DFT results

Q: What does rigid-ion Morse (force field) give for davemaoite (CaSiO3) (Pm-3m) (-1% uniaxial strain along [001])?
A: The atomic volume is 10 Å³/atom.
As measured, unstrained CaSiO3 (P-1) has a volume of 12.56 Å³/atom (diffraction).

Q: What does PBEsol give for MgTiSe3 (R-3)?
A: The atomic volume is 22 Å³/atom.

Task: estimate the r²SCAN result for GeO2 (Ima2).
Answer: lowest zone-center optical phonon frequency (negative if imaginary) 79.10 1/cm

Task: estimate the SCAN+rVV10 result for wolframite NiWO4 (+1.5% biaxial strain in the (010) plane, other dimensions held) (remark: not the ground state).
Answer: highest spin magnetic moment among all atomic sites 1.702 μB
As measured, unstrained NiWO4 (P2/c) has an ordered moment of 2.25 μB (single crystal, for Ni, single-crystal neutron diffraction).

Q: What does MACE-MPA-0 (machine-learned potential) give for Cd3In2GaAs3S3 (Cm)?
A: The lowest zone-center optical phonon frequency (negative if imaginary) is 46.02 1/cm.

Q: What does HSE12s give for La2RuPd (P4/mmm) (remark: doubtful)?
A: The Fermi velocity averaged over the Fermi surface is 4.876 10⁵ m/s.

Q: What does LDA give for Bi4Se3O4 (Amm2)?
A: The enthalpy of formation is -1.0 eV per atom.

Task: estimate the r²SCAN result for Hg3ZnS2Te2 (Pmm2) (on the lattice of Cd3ZnS2Te2).
Answer: mean nearest-neighbour distance 2.599 Å and average Hg-site bond length (4 nearest neighbors) 2.688 Å

Q: What does r²SCAN+D3(BJ) give for 2H-NbS2 (P6_3/mmc) (+4.5% shear strain between [1-100] and [0001])?
A: The density of electronic states g(E) within roughly 0.2 eV on either side of the Fermi level is 0.889 states/eV per atom, the E_strained − E_unstrained is 1.874 meV/atom and the shear stress is 0.647 GPa.

Task: estimate the LDA result for LiMgPtSb (F-43m).
Answer: atomic volume 16 Å³/atom

Task: estimate the HSE06 result for CaHf2Ir2 (I4/mmm).
Answer: elastic modulus C33 209.1 GPa, elastic modulus C44 30.98 GPa, isotropic Poisson ratio (VRH) 0.379, longitudinal sound speed in the polycrystalline material 3.857 km/s, transverse elastic wave velocity in the polycrystal 1.705 km/s and Θ_D (elastic) 204.4 K

Task: estimate the HSE06 result for RbIrS2 (R-3m).
Answer: atomic volume 21 Å³/atom

Q: What does rVV10 give for B3P2N (Cmcm)?
A: The enthalpy of formation is -0.3 eV per atom.

Q: What does r²SCAN give for AlGaSe5 (I-4) (at 0.5 GPa)?
A: The static dielectric constant κ is 23.

Q: What does PBE0 give for Lu2Y2GaN5 (R-3m)?
A: The lowest zone-center optical phonon frequency (negative if imaginary) is 50.14 1/cm.

Task: estimate the r²SCAN+SOC result for Y3N (R-3c).
Answer: atomic volume 24 Å³/atom

Q: What does r²SCAN give for KLaO2 (R3m)?
A: The effective mass of electrons is 0.54 m_0.

Task: estimate the PBEsol result for Sn5Se4Te (Immm).
Answer: enthalpy of formation -0.4 eV per atom

Task: estimate the r²SCAN result for hexagonal-diamond Ge (+2.4% biaxial strain in the (11-20) plane, other dimensions held).
Answer: mean nearest-neighbour distance 2.481 Å, shortest Ge nearest-neighbour distance 2.481 Å and distance from germanium to the furthest atom in its first coordination sphere 2.522 Å

Q: What does PBEsol give for BaIn2O4 (I4_1/amd)?
A: The lowest zone-center optical phonon frequency (negative if imaginary) is 95.52 1/cm, the mean clamped-ion dielectric constant is 4.430, the polarization-averaged long-wavelength refractive index is 2.105 and the Δn (n_e − n_o) is 0.000.

Task: estimate the PBEsol result for Ir2PbGe (P-6m2) (remark: doubtful).
Answer: density of electronic states g(E) within roughly 0.4 eV on either side of the Fermi level 0.434 states/eV per atom

Q: What does HSE03 give for HfMoGe4 (C2/m)?
A: The atomic volume is 16 Å³/atom.

Q: What does HISS give for HfPd2Au (I4/mmm)?
A: The calculated VBM–CBM gap is 0.0 eV.

Q: What does GW (G0W0 from r²SCAN) give for CdZn3Se4 (R3m) (+2.4% biaxial strain in the (11-20) plane)?
A: The calculated minimum vertical band gap is 1.718 eV.
When CdZn3Se4 (alloy, F-43m) is measured, the band gap is 2.46 eV (film, 15 K, photoluminescence).

Q: What does PBEsol give for BaBi (C2/m)?
A: The theoretical density is 7.130 g/cm3, the mean nearest-neighbour distance is 3.282 Å, the cell parameter a is 12.76 Å, the b lattice parameter is 4.830 Å, the c is 5.328 Å and the conventional unit cell angle β is 100.8 deg.

Task: estimate the DD-r²SCANH+SOC result for post-perovskite MgGeO3.
Answer: calculated minimum vertical band gap 6.221 eV
Experiment gives MgGeO3 (Pbca) an optical gap of 5.68 eV (polycrystal, 295 K, diffuse reflectance).

Task: estimate the PBEsol result for Ag2HgGeS4 (I-42m).
Answer: isotropic shear modulus μ (Hill approximation) 17.43 GPa, modulus of elasticity (Hill average) 48.04 GPa, elastic modulus C11 78.72 GPa, elastic modulus C12 58.44 GPa, elastic modulus C13 58.98 GPa and elastic modulus C33 81.47 GPa

Task: estimate the LDA result for Pd2AlIn3 (Pn-3m).
Answer: density of electronic states g(E) within roughly 0.4 eV on either side of the Fermi level 0.390 states/eV per atom and formation energy referenced to the Fm-3m phases of PdAl2 and PdIn2 44.38 meV/atom

Q: What does r²SCAN+rVV10 give for VCu3 (I4/mmm) (on the lattice of VNi3)?
A: The density of electronic states g(E) within roughly 0.2 eV on either side of the Fermi level is 0.710 states/eV per atom, the Fermi velocity averaged over the Fermi surface is 2.383 10⁵ m/s, the spin polarization near the Fermi level is 48.98 % and the highest spin magnetic moment among all atomic sites is 1.572 μB.

Task: estimate the PBEsol result for Al3Zn2Sn (P4/mmm).
Answer: atomic volume 17 Å³/atom

Q: What does PBEsol give for Cs4Ag2CuAuTe4 (Imm2)?
A: The atomic volume is 35 Å³/atom.

Task: estimate the PBEsol result for KTl2Br3 (Immm).
Answer: static dielectric constant κ 13